- tetragonal AgGdMg2 (space group I4/mmm, tetragonal), under 1.5 GPa: DFT-PBEsol density of states within about 0.4 eV of the Fermi level 1.062 states/eV per atom, largest spin moment on one atom 7.169 μB
- NiPd3 (space group Cmmm), on the lattice of PtPd3: DFT-PBEsol magnetic moment 0.44 μB/atom
- bismuthinite (Bi2S3) (space group Pnma, orthorhombic): PET-MAD-S 1.6+D3(BJ) (machine-learned potential) volume 25.0 Å³/atom [experiment: volume 25.36 Å³/atom (diffraction)]
- Hf5Ni3 (space group P4/mmm): SevenNet-0 (machine-learned potential) lowest optical phonon at the zone centre (negative if imaginary) 30.02 cm⁻¹
- tetragonal Co8Ga2InTi2Zn3 (space group I4/mmm, tetragonal): mBEEF density of states within about 0.4 eV of the Fermi level 0.368 states/eV per atom
- orthorhombic Cu2O3Pb (space group Pmmn, orthorhombic): MACE-MPA-0 (machine-learned potential) (remark: doubtful: it relaxed to a cell whose proportions differ from the given one's by over 8%) shear modulus (Hill average) 20.00 GPa, Young's modulus (Hill average) 51.68 GPa, highest zone-centre vibration of the computed cell 547.7 cm⁻¹, Poisson's ratio (Hill average) 0.292, longitudinal speed of sound in a polycrystal 3.178 km/s, transverse speed of sound in a polycrystal 1.723 km/s
- Pd9Ni2Au (space group P4/mmm): r²SCAN-L density of states within about 0.4 eV of the Fermi level 1.366 states/eV per atom, spin polarisation near the Fermi level -40.35 %, largest spin moment on one atom 0.954 μB
- triclinic BiS3Sc (space group P-1, triclinic): TM (remark: doubtful: it includes the strain energy of another functional's geometry) formation energy -1.20 eV/atom
- orthorhombic Ga3Sc2 (space group Immm, orthorhombic): PET-MAD-S 1.6 (machine-learned potential) formation energy -0.60 eV/atom
- tetragonal Al5IrTi4 (space group P4/mmm, tetragonal): MACE-MPA-0 (machine-learned potential) elastic constant C44 114.7 GPa, Poisson's ratio (Hill average) 0.277, longitudinal speed of sound in a polycrystal 6.475 km/s, transverse speed of sound in a polycrystal 3.596 km/s, elastic Debye temperature 476.0 K
- monoclinic C34H16 (space group P21/c, monoclinic), biaxial ε∥ = -0.75%, (001) plane: HSE06+D3 longest distance from C to its first shell of neighbours 1.457 Å
- tetragonal H2Mn (space group I4/mmm, tetragonal): DFT (r2SCAN) (remark: not the ground state) computed band gap 0.00 eV